First-principles data

Compound & Space group & System & Theory & Remark & Result & experiment \\
\hline
PtGeSe & Pca21 & - & PET-MAD-S 1.6 (machine-learned potential) & - & atomic volume 19 Å³ per atom & volume = 18.24 Å³/atom (diffraction) \\
Cd2V2O7 (110) surface & C2/m & 11.1 Å film & PBE0 & - & calculated minimum direct band gap 5.034 eV & - \\
BaSb2O6 & P-31m & Ca-for-Ba substitution (CaBa), 1 in 6 & HSE06 & - & calculated largest gap near E_F 4.434 eV; calculated energy gap between occupied and unoccupied states 4.434 eV & - \\
SrCaScVO6 & I-4 & - & PW91 & - & ΔH_f -3.1 eV/atom & - \\
Hf4Zr6AlVN12 & C2 & - & HSE06 & - & net magnetic moment μ 0.1 Bohr magnetons per atom & - \\
Nb2O3Se & P3m1 & under -3% of biaxial strain in the (0001) plane (on the ordered crystal's own axes) & LDA & doubtful & N(E) within ~0.4 eV of E_F 0.773 states/eV per atom & - \\
ordered Ga0.5Al0.5As0.5Sb0.5 & Pmm2 & Ge-for-Sb substitution (GeSb), under -3% of biaxial strain in the (001) plane ({001} on the underlying tetragonal axes), 1 in 8 & PBE & - & lattice parameter along the a axis 4.103 Å; cell length b 4.110 Å; c lattice constant 6.109 Å; average of the 4 shortest interatomic distances from the doping site 2.453 Å; volumetric strain based on volume per atom -0.557 % & - \\
Mg2ZnO3 & P-3m1 & neutral Mg-site vacancy (VMg) (site 1 of 2), 48-atom cell, from the pure elements & PBE+D3 & doubtful: it includes the strain energy of another functional's geometry & defect formation energy 8.1 eV & - \\
VW3 (010) surface & Cmmm & 8.9 Å film & WC & - & N(E) within ~0.2 eV of E_F 0.797 states/eV per atom & - \\
NaYF4 (11-20) surface & R-3m & 3.8 Å film & vdW-DF & - & CBM depth below vacuum 1.6 eV & - \\
SiSn & R-3m & Al substituting for Sn, 12.5% Al & PBE & - & N(E) within ~0.4 eV of E_F 0.216 states/eV per atom & - \\
PtPdGe2 & Pmn21 & - & PBEsol & - & ΔH_f -0.5 eV/atom & - \\
ordered InSe0.5S0.5 (100) surface & Pmn21 & 6.1 Å film & PBE & - & ionization energy 5.3 eV & - \\
FeSb3 skutterudite & - & Ge-for-Sb substitution (GeSb), 1 in 24 & PBE & - & lattice parameter along the a axis 9.160 Å; average of the 2 shortest interatomic distances from the doping site 2.331 Å; volumetric strain based on volume per atom -0.641 % & - \\
Ba2Ag2CS & P-6m2 & (11-20) surface, 4.3 Å film & PBEsol & - & WF 2.6 eV & - \\
NaTiWO4 & P3m1 & 2D slab, 1 layer & PBE+D3(BJ) & - & cleavage energy E_cl 0.7 J/m² & - \\